First-principles data

| compound | symmetry | method | computed band gap [eV] | measured |
|---|---|---|---|---|
| BeGeB22As24 | P-42m | HSE06 | 1.18 | - |
| beta-NbON | - | HSE06 | 2.75 | NbON (P21/c): band gap 2.1 eV (film) |